Computed values

Q: What does r²SCAN give for orthorhombic TlNp2S6 (Immm)?
A: The calculated band-gap energy is 0.00 eV.

Q: What does HSE06 give for tetragonal Pr2Ti2O5S2 (I4/mmm) (remark: 4f levels left out)?
A: The calculated band-gap energy is 2.05 eV.

Q: What does r²SCAN give for tetragonal Li5GaSn2 (I-42d)?
A: The calculated band-gap energy is 0.00 eV.

Task: estimate the r²SCAN result for orthorhombic Sr2Pd2Zn (Immm).
Answer: calculated band-gap energy 0.00 eV

Task: estimate the HSE06 result for orthorhombic CsCdScSe3 (Cmcm).
Answer: calculated band-gap energy 2.66 eV

Q: What does r²SCAN give for cubic TaBe3B (Pm-3m)?
A: The calculated band-gap energy is 0.00 eV.

Task: estimate the HSE06 result for yttrium aluminum garnet (Y3Al5O12).
Answer: calculated band-gap energy 6.25 eV
As measured, Y3Al5O12 (Ia-3d) has an optical gap of 6.9 eV (295 K, host exciton peak).

Task: estimate the HSE06 result for cubic Rb2ScInF6 (Fm-3m).
Answer: calculated band-gap energy 4.69 eV

Task: estimate the HSE06 result for cubic silver orthovanadate (P-43n).
Answer: calculated band-gap energy 2.09 eV

Q: What does HSE06 give for monoclinic LiC2H (P2_1/m)?
A: The calculated band-gap energy is 5.24 eV.

Task: estimate the r2SCAN+rVV10 result for trigonal dithallium sulfide (P31m).
Answer: calculated band-gap energy 1.17 eV
In the lab, Tl2S (R-3) shows a band gap of 1.2 eV.

Task: estimate the G0W0 with spin-orbit coupling result for orthorhombic Fr2SnBi2 (Ibam).
Answer: calculated band-gap energy 0.55 eV

Q: What does HSE06 give for monoclinic PtHf2N2Br4 (C2/m)?
A: The calculated band-gap energy is 2.51 eV.

Q: What does rev-vdW-DF2 give for tetragonal ThTe4 (P4/mcc)?
A: The calculated band-gap energy is 0.00 eV.

Task: estimate the r2SCAN+rVV10 result for ZrSiTe (P4/nmm).
Answer: calculated band-gap energy 0.00 eV

Q: What does r2SCAN+D4 give for tetragonal La2MoO6 (I-42m)?
A: The calculated band-gap energy is 3.96 eV.
As measured, it has a band gap of 3.65 eV (powder, absorption edge from reflection spectrum).

Q: What does r²SCAN give for orthorhombic La3CoN (Pnma)?
A: The calculated band-gap energy is 0.00 eV.

Task: estimate the r2SCAN+rVV10 result for pyrite-type osmium ditelluride.
Answer: calculated band-gap energy 0.00 eV

Task: estimate the r²SCAN result for TlAsTe2 (Cc).
Answer: calculated band-gap energy 1.02 eV
As measured, TlAsTe2 (amorphous) has an optical gap of 0.62 eV (300 K).

Q: What does HSE06 give for monoclinic LiMoO3(OH)·H2O (P2_1)?
A: The calculated band-gap energy is 3.88 eV.

Q: What does G0W0 with spin-orbit coupling give for monoclinic Na2ZnGeO4 (Pc)?
A: The calculated band-gap energy is 5.67 eV.

Q: What does r2SCAN+rVV10 give for tetragonal Li2HgSnTe4 (I-4)?
A: The calculated band-gap energy is 1.30 eV.

Task: estimate the HSE06 result for monoclinic lithium scandium diphosphate (C2).
Answer: calculated band-gap energy 7.11 eV

Task: estimate the HSE06 result for orthorhombic Ca5Zr3F22 (P2_12_12).
Answer: calculated band-gap energy 7.78 eV